DFT results

Crystal, Space group, Case, experimental value, Functional, Remark, Result
SnGeSSe, #11, "two-dimensional crystal, 1L", -, rev-vdW-DF2, -, formation energy per atom -0.36 eV/atom
(100) NaInSeTe surface, #12, slab thickness = 12.0 Å, -, HSE06@PBE, -, electron affinity (EA) 3.81 eV
rutile MgF2, P42/mnm, "(110) surface, 13.1 Å film", -, PBEsol, -, electron affinity (EA) 2.98 eV
indium (In), #229, "(111) facet, slab thickness = 9.9 Å", In (I4/mmm): work function = 4.12 eV, PBEsol, -, electron work function 3.86 eV
tetragonal zirconium trialuminide, -, "point defect Pb_Al (site 1 of 3), 1 out of 30", -, LDA, -, electronic density of states near the Fermi level (within about 0.4 eV) 0.273 states/eV per atom
zinc-blende tin carbide, -, -, -, PET-MAD-S 1.6 (machine-learned potential), -, formation energy per atom 0.73 eV/atom
ordered Mg0.2Zn0.8O, #160, "neutral point defect V_O (site 1 of 5), supercell of 30 atoms", "Mg0.2Zn0.8O (wurtzite, P63mc): band gap = 3.58 eV (film, 300 K, UV-Vis transmittance and reflectance)", HSE06@PBE, -, theoretical max. energy gap near E_F 1.436 eV; theoretical highest occupied to lowest unoccupied eigenvalue gap 1.436 eV
(100) ordered AlP0.2As0.8 surface, #82, slab thickness = 17.8 Å, -, LDA, -, electron affinity (EA) 4.45 eV
Ti3WTe6S2, -, two-dimensional crystal, -, revPBE, -, electronic density of states near the Fermi level (within about 0.4 eV) 0.677 states/eV per atom; spin polarisation near the Fermi level -0.21 %; maximum local spin moment 0.345 μB
(100) InGaAsSb surface, #25, slab thickness = 15.3 Å, -, PBE, -, electron affinity (EA) 4.25 eV
zinc aluminate spinel, -, -, -, PBE, -, theoretical max. energy gap near E_F 4.258 eV; theoretical highest occupied to lowest unoccupied eigenvalue gap 4.258 eV
NbNO, I41md, "(110) surface, 4.2 Å film", -, HSE06@PBE, -, electron affinity (EA) 3.82 eV
rutile tin dioxide, -, "point defect N_O, biaxial ε_∥ = +2% on (001), doping level 1/16", -, PBEsol, doubtful, maximum local spin moment 0.580 μB
(010) HfZr2N3 surface, #12, slab thickness = 14.4 Å, -, PBEsol, -, E_surf 2.98 J m-2
(11-20) ordered HgS0.5Se0.5 surface, #156, slab thickness = 4.3 Å, -, HSEsol, -, theoretical E_g^dir 2.288 eV
HgSiN2, #156, -, -, PBE, -, mean atomic volume 12.7 Å³ per atom
Re2C, #194, "neutral point defect C_Re, supercell of 24 atoms", -, PBEsol, -, mean outward relaxation of the nearest neighbours around the defect -0.010 Å; maximum host-atom displacement 0.085 Å
Ga2PAs, P3m1, "(11-20) surface, 7.8 Å film", -, PBE, doubtful: it includes the strain energy of another functional's geometry, E_surf 0.53 J m-2
tungsten sulfoselenide (WSeS), #12, "neutral point defect S_Se (site 1 of 2), supercell of 24 atoms", "WSeS (P3m1): optical gap = 1.84 eV (film, 1 layer, photoluminescence band centre)", rev-vdW-DF2, -, theoretical max. energy gap near E_F 0.860 eV; theoretical highest occupied to lowest unoccupied eigenvalue gap 0.860 eV
(100) LiSbTe2 surface, #113, slab thickness = 7.3 Å, -, PBEsol, -, theoretical E_g^dir 0.940 eV
Ba2ZrSnO6, #123, "neutral point defect V_O (next to 2 Zr), supercell of 30 atoms", "undoped BaZr0.5Sn0.5O3 (alloy, Pm-3m): band gap = 4.2 eV (UV-vis diffuse reflectance at room temperature)", B3LYP, -, theoretical max. energy gap near E_F 3.456 eV; theoretical highest occupied to lowest unoccupied eigenvalue gap 1.014 eV
rutile osmium dioxide, -, "point defect P_O, 1 out of 16", -, MACE-MPA-0 (machine-learned potential), -, substitution energy E_sub 2.66 eV
SrCa2F6, P-3m1, -, -, PBEsol, -, mean atomic volume 14.2 Å³ per atom
In2AlP3, Cc, "(010) surface, 10.5 Å film", -, PBEsol+D3(BJ), -, electron affinity (EA) 3.91 eV
(10-10) rhombohedral gallium fluoride surface, -, slab thickness = 5.7 Å, -, PBE, -, valence band maximum below the vacuum level 9.73 eV
Cs4HFI2, #65, "point defect O_F, 1 out of 4", -, PBE, doubtful, maximum local spin moment 0.939 μB
thorite (thorium silicate), -, "neutral point defect V_O, 36 atoms per supercell, pure elements as reference", -, r2SCAN, -, defect formation enthalpy ΔH_f 6.32 eV
ordered Hf0.5Zr0.5O2, #115, "neutral point defect Zr_i, biaxially strained by -1% in the (001) plane, cell of 24 atoms", -, rSCAN, -, theoretical max. energy gap near E_F 2.166 eV; theoretical highest occupied to lowest unoccupied eigenvalue gap 1.241 eV
TiMo4, #69, -, -, PET-OMAD-S (machine-learned potential), -, Hill shear modulus 72.43 GPa; polycrystalline Young's modulus (Hill) 195.7 GPa; Poisson's ratio (Voigt–Reuss–Hill average) 0.351; longitudinal wave velocity of the polycrystalline aggregate 5.806 km/s; S-wave velocity of the polycrystalline material 2.784 km/s; θ_D from elastic constants 375.1 K
C49 titanium disilicide, -, "neutral point defect V_Ti, supercell of 30 atoms", -, LAK, -, electronic density of states near the Fermi level (within about 0.4 eV) 0.253 states/eV per atom
Mg2Ag5, #12, -, -, PBE, -, electronic density of states near the Fermi level (within about 0.2 eV) 0.268 states/eV per atom
GaAl2PAs2, P3m1, "(11-20) surface, 4.0 Å film", -, LDA, -, valence band maximum below the vacuum level 5.70 eV